Calculated properties

[HSE06] B2P2O7F2 (P1): calculated band-gap energy = 9.02 eV
[HSE06] β-ZrI2: calculated band-gap energy = 0.72 eV; vs experiment: band gap 0.1 eV (β (WTe2 type), approximate, electrical)
[HSE06] beta-InSe (P63/mmc): calculated band-gap energy = 1.20 eV; vs experiment: band gap 1.34 eV (12 K, photoluminescence)
[r2SCAN] BaNb7O9 (P4/mmm): calculated band-gap energy = 0.00 eV
[HSE06] CuTa3O8 (P-1): calculated band-gap energy = 1.98 eV
[r2SCAN+rVV10] Mg2TeSe (P3m1): calculated band-gap energy = 2.39 eV
[r2SCAN] CsAgSiTe3 (P2221): calculated band-gap energy = 1.12 eV
[HSE06] LaBi2Te4I (R3m): calculated band-gap energy = 1.37 eV
[r2SCAN] Li2YScCO2 (R3m): calculated band-gap energy = 0.83 eV
[r2SCAN] Mg2Hf(CN2)N2 (P-3m1): calculated band-gap energy = 2.17 eV
[HSE06] WB2S4 (P3): calculated band-gap energy = 2.21 eV
[DD-RSH-CAM with spin-orbit coupling] Mg2Cd4Ge2Te3Se5 (P3m1): calculated band-gap energy = 1.16 eV
[HSE06] NaVCl6 (C2/c): calculated band-gap energy = 1.80 eV
[HSE06] Y3Ta2NbO12 (C2/c): calculated band-gap energy = 5.32 eV
[HSE06+D3] CdCl2 (R-3m): calculated band-gap energy = 4.92 eV; vs experiment: band gap 6.4 eV (single crystal, near-normal-incidence reflectance)
[HSE06] GaAlI4 (P212121): calculated band-gap energy = 4.04 eV